Simulation summary

HfZrPd4In2 [P-6m2] by PBEsol → elastic stiffness c33 243.7 GPa, elastic stiffness c44 27.62 GPa, Poisson's ratio (Voigt–Reuss–Hill average) 0.370, longitudinal sound velocity v$_l$ (polycrystalline) 4.484 km/s, polycrystalline transverse sound velocity 2.039 km/s, Debye temperature from elastic constants 260.8 K
La3Au3AlGa5 [Cm] by PET-OMat-S (machine-learned potential) → polycrystalline transverse sound velocity 1.952 km/s, Debye temperature from elastic constants 230.1 K
monoclinic ScIn$_2$Hf$_4$N$_7$ [C2/m], Al$_\text{In}$ defect, 1 in every 4 substituted by vdW-DF2 (remark: doubtful: it includes the strain energy of another functional's geometry) → substitution energy E$_{sub}$ -2.90 eV
monoclinic ordered Mg$_{0.25}$Zn$_{0.75}$MoO$_4$ [C2] by r²SCAN → excess enthalpy over a mechanical mixture of P2/c ZnMoO$_4$ and P2/c MgMoO$_4$ -0.298 meV/atom
Cd4HgTe5 [I-4m2], (100) surface, 6.9 Å film by HSE06 → theoretical energy band gap 1.95 eV [experiment: bulk Cd4HgTe5 (alloy, F-43m): band gap 1.05 eV (300 K, optical transmission)]
tetragonal ordered Mg$_{0.5}$Cd$_{0.5}$Te [I-42d] by MACE-MPA-0 (machine-learned potential) → G$_{Hill}$ 11.87 GPa, aggregate Young's modulus Y (VRH) 31.76 GPa, elastic stiffness c11 42.14 GPa, elastic stiffness c12 27.95 GPa, elastic stiffness c13 28.11 GPa, elastic stiffness c33 41.29 GPa
monoclinic ordered In$_{0.25}$Ga$_{0.75}$As$_{0.25}$Sb$_{0.75}$ [Cm], neutral V$_\text{Sb}$ defect (next to 5 Ga and 2 Sb), 32-atom host supercell by HSE06 → electronic DOS in a window of about ±0.4 eV centered on the Fermi energy 0.330 states/eV per atom
AuAg [Pmma], (001) surface, 10.0 Å film by rev-vdW-DF2 → electronic DOS in a window of about ±0.2 eV centered on the Fermi energy 0.283 states/eV per atom